Computed values

[PET-MAD-S 1.6 (machine-learned potential)] BaAg₂TiSe₄ (I222, no. 23): arithmetic mean of the Voigt and Reuss shear moduli = 13.07 GPa, VRH Young's modulus = 34.99 GPa
[EAM (force field)] Al₇Mo (Pm3̄, no. 200): arithmetic mean of the Voigt and Reuss shear moduli = 24.45 GPa, VRH Young's modulus = 66.80 GPa, elastic stiffness c11 = 125.2 GPa, elastic stiffness c12 = 62.29 GPa, elastic stiffness c44 = 20.64 GPa, νH = 0.366
[DFT (PBEsol)] 6H-zinc sulfide (P6₃mc, no. 186), initial space group P63mc, form 2: arithmetic mean of the Voigt and Reuss shear moduli = 33.94 GPa, VRH Young's modulus = 91.45 GPa, elastic stiffness c11 = 144.0 GPa, elastic stiffness c12 = 83.40 GPa, elastic stiffness c13 = 68.36 GPa; vs lab value: ZnS (phase not stated): Young's modulus 75 GPa (polycrystal, CVD); ZnS (β, F-43m): shear modulus 31.2 GPa
[PET-OMAD-S (machine-learned potential)] Sn₅C₂Ge₃ (I4̄m2, no. 119): arithmetic mean of the Voigt and Reuss shear moduli = 29.87 GPa, VRH Young's modulus = 78.63 GPa, elastic stiffness c11 = 117.8 GPa, elastic stiffness c12 = 41.45 GPa, elastic stiffness c13 = 56.55 GPa, elastic stiffness c33 = 97.36 GPa
[PET-MAD-S 1.6 (machine-learned potential)] In₄CN₃ (Pm3̄m, no. 221), constrained to the Zr₄CN₃ lattice: arithmetic mean of the Voigt and Reuss shear moduli = 103.4 GPa, VRH Young's modulus = 265.6 GPa, elastic stiffness c11 = 327.5 GPa, elastic stiffness c12 = 144.0 GPa, elastic stiffness c44 = 112.1 GPa, νH = 0.284
[DFT-LDA] 3C-SiC (F-43m): arithmetic mean of the Voigt and Reuss shear moduli = 192.1 GPa, VRH Young's modulus = 449.7 GPa, elastic stiffness c11 = 399.8 GPa, elastic stiffness c12 = 141.3 GPa, elastic stiffness c44 = 250.5 GPa; vs lab value: shear modulus 168 GPa (β, ZnS type), Young's modulus 490 GPa (whiskers, mostly beta), C11 390 GPa (cubic), C12 132 GPa (give or take 10), C44 236 GPa
[EAM (force field)] Mo₆CoCu (Pm3̄, no. 200): arithmetic mean of the Voigt and Reuss shear moduli = 95.64 GPa, VRH Young's modulus = 247.4 GPa, elastic stiffness c11 = 384.5 GPa, elastic stiffness c12 = 107.4 GPa, elastic stiffness c44 = 74.35 GPa, νH = 0.293
[SevenNet-l3i5 (machine-learned potential)] MgZnSe₂ (P3m1, no. 156): arithmetic mean of the Voigt and Reuss shear moduli = 17.26 GPa, VRH Young's modulus = 46.28 GPa, elastic stiffness c11 = 71.16 GPa, elastic stiffness c12 = 38.30 GPa, elastic stiffness c13 = 32.18 GPa, elastic stiffness c33 = 89.21 GPa